Within DFT-HSE06, TlNbO₃ (space group Pbcm) is found to have a computed band-gap energy of 4.16 eV.

Within GW (G₀W₀@PBE), Al₂O₃ (space group R3m) (+0.75% (0001) biaxial strain) is found to have a computed band-gap energy of 6.52 eV. Experiment gives unstrained Al2O3 (α, R-3c) a band gap of 8.8 eV (300 K).

Within DFT-r2SCAN, Al₃As₂Sb (space group P3m1) is found to have a computed band-gap energy of 1.08 eV.

TiSi₆C₇ (space group R3m) was studied in GFN1-xTB (tight binding), where its computed band-gap energy equals 0.40 eV.

Within DFT-r2SCAN, Re₂AlB₂ (space group Cmmm) (fixed Mn₂AlB₂ cell) is found to have a computed band-gap energy of 0.00 eV.

MgHgZnO₃ (space group Cm) (under an applied pressure of 8 GPa) was studied in DFT-PBEsol (remark: doubtful: the gap is so narrow that the bands may be crossed or inverted), where its computed band-gap energy equals 0.12 eV.

Within HSE03, wurtzite MgTe (space group P63mc) (+1% biaxial strain in the (11-20) plane) is found to have a computed band-gap energy of 2.98 eV. When unstrained MgTe (β, wurtzite, P63mc) is measured, the band gap is 3.49 eV (direct).

Within DFT-PBEsol, an atomically thin sheet of GaP (fixed InP cell) is found to have a computed band-gap energy of 0.00 eV.

Within HSE03, Sc₃InAlN₅ (space group Cm) (fixed Sc₃GaAlN₅ cell) is found to have a computed band-gap energy of 1.77 eV.

Within GW (G₀W₀@PBEsol), cubic perovskite BaZrO₃ (+1% (111) biaxial strain) is found to have a computed band-gap energy of 4.55 eV. In the lab, unstrained BaZrO3 (cubic perovskite, Pm-3m) shows a band gap of 5.3 eV.

GeSc₂Te₄ (space group F222) was studied in PBE0, where its computed band-gap energy equals 1.42 eV.

Within DFT-HSE06, BaPbTi₂O₆ (space group Pmm2) is found to have a computed band-gap energy of 3.62 eV.

Within LDA (VWN), ZrN (space group Fm-3m) (on the lattice of NbN) is found to have a computed band-gap energy of 0.00 eV. In the lab, unstrained ZrN (NaCl type, Fm-3m) shows a band gap of 0 eV (a metal, no gap).

Within r2SCAN+D3(BJ), matlockite-type BiOCl is found to have a computed band-gap energy of 3.02 eV. As measured, it has a band gap of 3.44 eV.

Within GW (G₀W₀@PBE), orthorhombic perovskite RbNbO₃ is found to have a computed band-gap energy of 3.54 eV.

Within DFT-r2SCAN, NaLaBiI (space group P4/mmm) is found to have a computed band-gap energy of 0.25 eV.

ordered PbS₀.₅Se₀.₅ (space group R-3m) was studied in DFT-PBEsol, where its computed band-gap energy equals 0.18 eV. In experiments on PbS0.5Se0.5 (alloy, Fm-3m), the band gap is 0.33 eV (300 K).

YAlN₂ (space group P4/mmm) was studied in PBEsol0, where its computed band-gap energy equals 2.21 eV.

Within DFT-r2SCAN, VSnTe4 (space group P3m1) (spins ferromagnetic) is found to have a computed band-gap energy of 0.00 eV.

MnZnSeTe (space group P3m1) was studied in DFT (LDA) (remark: not the ground state), where its computed band-gap energy equals 0.00 eV.

marcasite RuP₂ was studied in DFT-PBE, where its computed band-gap energy equals 0.51 eV. Measurements on it find an optical gap of 1.0 eV (298 K, approximate, sintered sample, diffuse reflectance).

Within PBE0, ScLaBiFeO₆ (space group R3) (remark: not the ground state) is found to have a computed band-gap energy of 4.25 eV.

Hf₃SnO₈ (space group P-4m2) was studied in GW (G₀W₀@PBE), where its computed band-gap energy equals 4.00 eV.

Within HSE06@PBE, an atomically thin sheet of InSb₃Te₆ is found to have a computed band-gap energy of 0.55 eV.